First-principles data

* VInScCl6 (space group P-31c, no. 163): r²SCAN+U+rVV10 shifted to the HSE06 gap direct absorption onset at α = 1 μm⁻¹ 3.17 eV, calculated blueshift of the absorption onset from the bandgap 0.05 eV, direct absorption onset at α = 10 μm⁻¹ 3.31 eV, direct contribution to the absorption coefficient at 589 nm 0.00 per μm, ideal solar cell efficiency η (thickness L = 0.5 μm, direct absorption) 2.1 %
* TcNiBa2O6 (space group R-3m, no. 166): r²SCAN+U hole effective density of states (Nv) at 300 K 8e+20 cm⁻³, energy offset ΔE to the next same-spin valence band 0.09 eV, magnitude of the VBM offset between spin channels 1.50 eV
* Cs2EuC2O6 (space group R-3m, no. 166): r²SCAN shifted to the HSE06 gap direct absorption onset at α = 1 μm⁻¹ 3.14 eV, calculated blueshift of the absorption onset from the bandgap 0.20 eV, direct absorption onset at α = 10 μm⁻¹ 4.24 eV, direct contribution to the absorption coefficient at 589 nm 0.00 per μm, ideal solar cell efficiency η (thickness L = 0.5 μm, direct absorption) 3.0 %
* Rh3La2 (space group Fdd2, no. 43): DFT (r2SCAN) L* 80, a* coordinate in CIELAB color space 0.00, color parameter b* 1, C*ab 1
* Ca3CuZn8 (space group R3m): DFT (r2SCAN) resistivity–mean free path product along the worst axis 15.2 ×10⁻¹⁶ Ω m²
* USrKBr6 (space group P-31c, no. 163): r²SCAN+U potassium electric field gradient (Vzz) 0.199 ×10²¹ V/m², asymmetry parameter of the electric field gradient at K 0.00, size of the K NMR quadrupolar coupling CQ 0.290 MHz, highest nuclear quadrupole resonance frequency of potassium 0.145 MHz, strontium electric field gradient (Vzz) 1.29 ×10²¹ V/m², asymmetry parameter of the electric field gradient at Sr 0.00
* TiEuLiO4 (space group Pbcm, no. 57): DFT (r2SCAN) formation energy per atom -3.07 eV/atom
* RuRhTe4 (space group P21/c, no. 14): DFT (r2SCAN) elastic modulus c44 56.7 GPa, elastic modulus c55 58.9 GPa, elastic modulus c66 57.5 GPa, elastic modulus c15 -1.8 GPa, elastic modulus c25 -1.7 GPa, elastic modulus c35 1.6 GPa
* Co2FeHfB (space group P4/mmm, no. 123): DFT (r2SCAN) net magnetic moment μ 0.28 μB/atom
* RuCoBiSrO6 (space group Pc, no. 7): r²SCAN+U net magnetic moment μ 0.00 μB/atom
* Al3AgMg (space group P21/m, no. 11): DFT (r2SCAN) elastic modulus c11 114 GPa, elastic modulus c12 31.0 GPa, elastic modulus c13 57.4 GPa, elastic modulus c22 128 GPa, elastic modulus c23 65.4 GPa, elastic modulus c33 120 GPa
* Zr8C5N3 (space group R-3m, no. 166): DFT (r2SCAN) nitrogen electric field gradient (Vzz) 0.36 ×10²¹ V/m², asymmetry parameter of the electric field gradient at N 0.38, size of the N NMR quadrupolar coupling CQ 0.180 MHz, highest nuclear quadrupole resonance frequency of nitrogen 0.152 MHz
* SrCo2Al5 (space group Immm): DFT (r2SCAN) resistivity–mean free path product along the worst axis 31.0 ×10⁻¹⁶ Ω m²
* CsSb2 (space group C2/m, no. 12): r²SCAN+rVV10 mean Bader effective charge QB of Cs 0.71 e, mean Bader effective charge QB of Sb -0.35 e
* zinc monoantimonide (space group Imm2, no. 44): r²SCAN+rVV10 volume per atom 25.4 Å^3/atom; vs measured: ZnSb (Pbca): volume 24.41 Å³/atom (diffraction)
* Sr2Pt7GaP3 (space group I-4m2): DFT (r2SCAN) formation energy per atom -0.89 eV/atom
* Rb3KAu6S5 (space group P31m): r²SCAN+rVV10 calculated minimum direct band gap 2.34 eV, calculated Eg (with SOC) 2.21 eV
* Al3Au4La2 (space group Cmce, no. 64): DFT (r2SCAN) imaginary part of the dielectric constant due to interband transitions at 3 eV 8.8, imaginary part of the dielectric constant due to interband transitions at 5 eV 7.3
* Y7S8 (space group Fm-3m, no. 225): DFT (r2SCAN) imaginary part of the dielectric constant due to interband transitions at 3 eV 0.48, imaginary part of the dielectric constant due to interband transitions at 5 eV 3.4
* Sr2MgPd4Al3 (space group P-4m2): DFT (r2SCAN) elastic modulus c11 117 GPa, elastic modulus c12 50.0 GPa, elastic modulus c13 67.8 GPa, elastic modulus c33 103 GPa, elastic modulus c44 29.1 GPa, elastic modulus c66 16.8 GPa
* Ag3CoSc4 (space group P4/mmm, no. 123): DFT (r2SCAN) formation energy per atom -0.28 eV/atom
* NiPdCu2 (space group P4/mmm): DFT (r2SCAN) imaginary part of the dielectric constant due to interband transitions at 3 eV 9.7, imaginary part of the dielectric constant due to interband transitions at 5 eV 5.7
* SrPt2P (space group P6222): DFT (r2SCAN) DOS at EF with SOC 0.38 per eV per atom
* PuCa3Cs4Cl12 (space group Im-3m, no. 229): r²SCAN+U distance to the convex hull 5 meV/atom, mass per unit volume 3.34 g/cm^3